As2Se3 (C2/m): calculated and measured properties

Volume. Experiment gives 23.13 Å³/atom (diffraction). Calculations give 24.18 Å³/atom with r²SCAN+rVV10, 25.56 Å³/atom with DFT-r2SCAN, 23.47 Å³/atom with vdW-DF-cx, 23.06 Å³/atom with PBE+D4, 22.89 Å³/atom with PBE+D3(BJ), 22.29 Å³/atom with HSE06+D3(BJ), 23.98 Å³/atom with rev-vdW-DF2, 25.06 Å³/atom with rVV10, 24.39 Å³/atom with r²SCAN+D4, 21.7 Å³/atom with PBEsol+D3(BJ), 22.2 Å³/atom with DFT (LDA), 24.12 Å³/atom with HSE06+D3, 23.06 Å³/atom with SevenNet-l3i5+D3(BJ) (machine-learned potential) and 23.99 Å³/atom with r²SCAN+D3(BJ).